First-principles data

formula; space group; functional; volume [Å³/atom]; measured
Ac2O3; Ia-3; HSE06; 20.4; Ac2O3 (P-3m1): volume 18.16 Å³/atom (diffraction)